Calculated properties

With PET-OMat-S+D3(BJ) (machine-learned potential), we obtain for LiYPtPb (F-43m, #216) a V/N of 19 Å^3/atom.
Calculations on 3R-MoSSe with PET-OMat-S+D3(BJ) (machine-learned potential) yield a V/N of 18 Å^3/atom.
Calculations on VRuP (F-43m, #216) with WC yield a V/N of 15 Å^3/atom.
With LDA, we obtain for TiMnRhSn (F-43m, #216) a V/N of 14 Å^3/atom.
Calculations on ZrAs₂O₆F₂ (P-3m1, #164) with HSE06+D3 yield a V/N of 15 Å^3/atom.
Calculations on Fe₄TiSi₃ (P4/mmm, #123) with LDA yield a V/N of 10 Å^3/atom.
With LDA, we obtain for Cs₂PbF₆ (P-3m1, #164) (at 1.5 GPa) a V/N of 17 Å^3/atom.
With PBEsol, we obtain for Ir4NiPd3Si4 (I-42m) a V/N of 14 Å^3/atom.
Calculations on Al₄N₃P (Pm, #6) with HSE06 yield a V/N of 12 Å^3/atom.
With PBEsol, we obtain for NbAuLi (Cmme, #67) (at 3 GPa) a V/N of 16 Å^3/atom.
Calculations on In₃NAs₂ (I-4m2, #119) with LDA yield a V/N of 23 Å^3/atom.
With PBEsol, we obtain for Y2C3N6 (C2/m) (-3% biaxial strain in the (001) plane) a V/N of 12 Å^3/atom.
With HSE12s, we obtain for Sc6AlN7 (Immm) (+1.6% biaxial strain in the (001) plane) a V/N of 11 Å^3/atom.
With LDA, we obtain for lead hafnate (R3m, #160) a V/N of 14 Å^3/atom. Measurements on PbHfO3 (Pbam) find a volume of 13.97 Å³/atom (diffraction).
Calculations on InAl₅As₄P₂ (P3m1, #156) with PBEsol yield a V/N of 23 Å^3/atom.
Calculations on MgPd₃Ag₂ (P-3m1, #164) with r2SCAN yield a V/N of 16 Å^3/atom.